DFT results

CsK2InCl6 (R3), neutral In interstitial, 40-atom cell by r²SCAN+rVV10 => net μ_spin per cell 1 Bohr magnetons, maximum spin magnetic moment on a single atom 0.361 Bohr magnetons
Ba₃YSb₃ (C2/c, #15), Ti replacing Y (Ti_Y), 1 in 4 by HSEsol => computed maximum gap around the Fermi energy 0.556 eV, computed energy separation between the highest filled and lowest empty states 0.556 eV, net μ_spin per cell 1 Bohr magnetons, maximum spin magnetic moment on a single atom 1.042 Bohr magnetons
beta1-Ni₃Si by HSEsol => density of states within about 0.4 eV of the Fermi energy 0.411 states/eV per atom
Mg3ZnAl3 (P63/m), Ga substituting for Al, 1 in 12 by LDA (remark: doubtful) => density of states within about 0.4 eV of the Fermi energy 0.371 states/eV per atom
Sc₅Ge₃ (Fmmm, #69), neutral interstitial H (Hᵢ), 32-atom cell, Ge-rich by vdW-DF3-opt2 (remark: doubtful: it includes the strain energy of another functional's geometry) => formation enthalpy -1.19 eV
BaAl₂Ge₂ (I4/mmm, #139), (101) face, 8.1 Å film by LDA (remark: doubtful: it includes the strain energy of another functional's geometry) => surface energy σ 0.86 J m-2
Zr5Rh4Cu (P4/mmm), (110) surface, 9.3 Å film by SG4 => density of states within about 0.2 eV of the Fermi energy 0.833 states/eV per atom
B20 RuGe (P213) by HSE06 => computed maximum gap around the Fermi energy 0.627 eV, computed energy separation between the highest filled and lowest empty states 0.627 eV [experimental value: band gap = 0.15 eV (B20 cubic, ceramic, electrical resistivity)]
Ti4CrGa3 (I4/mmm), (100) surface, 4.3 Å film by r2SCAN => WF 4.22 eV
stannite-type Cu₂CdSnSe₄, Te replacing Se (Te_Se), 1 in 16 by rev-vdW-DF2 (remark: doubtful: it includes the strain energy of another functional's geometry) => ΔE_sub 0.43 eV
Zr₁₂C₆As₂PSe₃ (P-62m, #189) by SevenNet-0 (machine-learned potential) => incompressibility 148 GPa
NbGe (P2₁3, #198), (001) face, 12.7 Å film by PBEsol => surface energy σ 1.92 J m-2